## Li1 Rh2 Si2 Sn1 in P63/mmc
a learned potential, on a structure that the potential relaxed and DFT didn't results
MLIP-relaxed volume (no DFT relaxation): 14.44 A^3/atom
ΔEf with both energy and relaxation from an ML potential instead of DFT: -0.569 eV atom⁻¹
energy relative to competing phases from a machine-learning potential, on a geometry optimized with the potential but not with DFT: 103 meV atom⁻¹

## O8 Sr1 Th1 V2 in Pc
r2SCAN results
theoretical min. direct gap: 3.70 eV

## Sm3ThP4 in Cmmm
r2SCAN results
volume: 24.7 A^3/atom

## Ba3 Nb6 O26 Si4 in P31m
r2SCAN results
volume: 14.1 A^3/atom
experimental value: Ba3 Nb6 O26 Si4 (P-62m): volume 14.04 Å³/atom (diffraction)

## VO (vanadium(II) oxide) in P63/mmc
HSE06 results
E_f: -2.45 eV atom⁻¹
experimental value: VO (Fm-3m): formation enthalpy -100 kcal/mol (298 K)

## Cd1 Cu2 S1 Sn1 Te3 in Cm
r2SCAN+rVV10 results
magnetization M: 0.00 μ_B/atom

## Mg2 S1 Se1 in R-3m, temperature: 300
r2SCAN+rVV10 results
lattice thermal conductivity along the most conductive direction at 300 K (BTE, r2SCAN): 5.98 W/(m K)
lattice contribution to the thermal conductivity at 300 K (directional average, single isotope per element, r2SCAN + BTE): 6.17 W/(m K)
proportion of heat-carrying phonon scattering due to four-phonon interactions in an r2SCAN BTE calculation at 300 K: 11.5 %
mean free path above which phonons carry half of the heat at 300 K (Boltzmann transport, r²SCAN): 15.1 nm
phononic thermal conductivity κph parallel to the crystallographic a axis at 300 K from the BTE at the r2SCAN level: 5.98 W/(m K)
b-axis κl at T = 300 K obtained by solving the BTE with the r²SCAN functional: 5.98 W/(m K)

## Mo1 O6 Ta2 in P42/mnm
r2SCAN results
highest magnetic moment on any atom: 1.13 Bohr magnetons
saturation magnetization: 0.00 T
ferromagnetic stabilization energy relative to the lowest competing magnetic order: -42 meV per magnetic atom